First-principles data

HfNiSi₂(100) slab (Pmn2₁), 7.7 Å thin film by PET-OMat-S (machine-learned potential) -> surface energy 1.33 J/m^2
ZrSi2-type hafnium digermanide(001) slab, 3.8 Å thin film by GGA-PBEsol -> work function 4.44 eV
1T-hafnium(IV) sulfide (P-3m1), iodine substitutional on sulfur, -3% biaxial strain in the (0001) plane, 1/18 doping by DFT-LDA (remark: doubtful: it includes the strain energy of another functional's geometry) -> substitution energy 0.70 eV
orthorhombic palladium disulfide (Pbca) by GGA-PBEsol -> volume per atom 18.8 Å3/atom; vs expt.: volume 18.99 Å³/atom (diffraction)
CdMgSSe (R3m), arsenic substitutional on sulfur, 1-in-7 replacement by GGA-PBEsol -> substitution energy 2.61 eV
Ge₇Si₅ (P3m1) by HSE03 -> theoretical largest energy gap near the Fermi level 0.620 eV, theoretical energy separation between the highest filled and lowest empty states 0.620 eV
HfO₁₆Si₄Sn₂W (P-4m2) by GGA-PBEsol -> average DOS within approximately ±0.4 eV of the Fermi level 0.212 states/eV per atom
delafossite copper indium oxide(11-20) slab, 8.4 Å thin film by r²SCAN -> theoretical energy band gap 0.46 eV
AlB₂N₂P(100) slab (Imm2), 5.1 Å thin film by r²SCAN -> ionization potential (IP) 5.39 eV
Ge₂O₈SiSn (P1) by GGA-PBEsol (remark: doubtful: the cell and its end members may not have kept one structure) -> alloy formation enthalpy from the C2 parent compounds GeSiO₄ and GeSnO₄ -0.221 meV atom⁻¹
plumbous bromide(100) slab (P4₂/mnm), 14.1 Å thin film by HSE06@PBE (remark: doubtful: the step to a band edge, which was taken from another method's bands, may not hold here) -> theoretical lowest direct band-gap energy E_dir 3.618 eV; vs expt.: bulk PbBr2 (Pnma): optical gap 3.97 eV (8 K, polarized reflectance)
FeLaSi (P4/nmm) by GGA-PBEsol -> volume per atom 19.2 Å3/atom
MgScAlO4 (R3m), neutral Al-on-Sc antisite, 28-atom cell, from the pure elements by SevenNet-l3i5 (machine-learned potential) -> formation energy E_f 2.05 eV
As₄CdMg₄Zn (P1), neutral cadmium on the arsenic site (next to 1 Cd, 4 Mg and 2 Zn), 30-site supercell, all Δμ = 0 relative to the elemental phases by PET-OMAD-S (machine-learned potential) -> formation energy E_f 1.95 eV
hcp elemental ruthenium(0001) slab, 8.6 Å thin film by PBEsol+SOC -> average DOS within approximately ±0.2 eV of the Fermi level 1.256 states/eV per atom
Ni₃PdSi₄ (P2₁/m) by GGA-PBE -> smallest interatomic separation 2.233 Å
rock-salt NaCl (Fm-3m), neutral Cu interstitial, 32-atom cell, Na-rich by GGA-PBE -> formation energy E_f 4.02 eV
ordered Sc₀.₅Al₀.₅N (C2/m), silicon substitutional on aluminum (site 2 of 2), 1-in-6 replacement by GGA-PBE -> substitution energy 1.90 eV
monoclinic AlNbO4 (C2/m) by HSE06@PBE -> theoretical energy band gap 5.57 eV
CoHfNiSi₂ (C2/m), germanium substitutional on silicon (next to 3 Co, 1 Ni and 1 Si), 1-in-12 replacement by r2SCAN+SOC -> average DOS within approximately ±0.4 eV of the Fermi level 0.598 states/eV per atom
BaSrPd4As4 (C2/m), neutral As vacancy (site 1 of 2), 30-atom cell by GGA-PBE -> average DOS within approximately ±0.4 eV of the Fermi level 0.468 states/eV per atom
AlInS₄Zn (R3m), tin substitutional on indium, 1-in-4 replacement by mBJ (remark: doubtful: the moment doesn't fit the electron count, so bands are partly filled on this k-mesh) -> M_tot per cell 0.778 μ_B, max. atomic spin moment m_s 0.207 μ_B
zinc-blende HfC (F-43m), (110) surface, 5.4 Å film by DFT-LDA (remark: doubtful: it includes the strain energy of another functional's geometry) -> surface energy 2.36 J/m^2; vs expt.: HfC (phase not stated): mean surface energy 2.13 J/m² (1723 K, multiphase equilibrium)
Mo4AlCrN6 (R3) by GGA-PBE -> average DOS within approximately ±0.4 eV of the Fermi level 0.393 states/eV per atom
Cu2In2SSe3 (C2) by revTPSS -> theoretical energy separation between the highest filled and lowest empty states 0.051 eV
wurtzite gallium monophosphide(10-10) slab (P6₃mc), 13.4 Å thin film by GGA-PBE -> ionization potential (IP) 5.24 eV; vs expt.: GaP (F-43m): ionisation energy 6.01 eV
F₂OPbSn(100) slab (Pmmn), 11.9 Å thin film by PBE+D3 -> ionization potential (IP) 5.88 eV
InGaPAs (Cm), (010) surface, 4.1 Å film by r²SCAN -> CBM depth below vacuum 3.55 eV
PPbSY(110) slab (P4/mmm), 11.5 Å thin film by GGA-PBEsol -> average nearest-neighbor distance 2.786 Å, height difference between the highest and lowest nuclei in the film 8.726 Å, smallest interatomic separation 2.679 Å
HfTi2N3 (Immm), (001) surface, 13.9 Å film by RPBE -> work function 2.86 eV
ordered Zr₀.₅Ti₀.₅Si₂ (Amm2), neutral vacancy on the silicon sublattice (site 1 of 4), 30-site supercell, all Δμ = 0 relative to the elemental phases by GGA-PBEsol -> formation energy E_f 1.46 eV
CMg₃Te (Pm-3m), bismuth substitutional on tellurium, 1-in-8 replacement by revPBE (remark: doubtful: it includes the strain energy of another functional's geometry) -> substitution energy 1.60 eV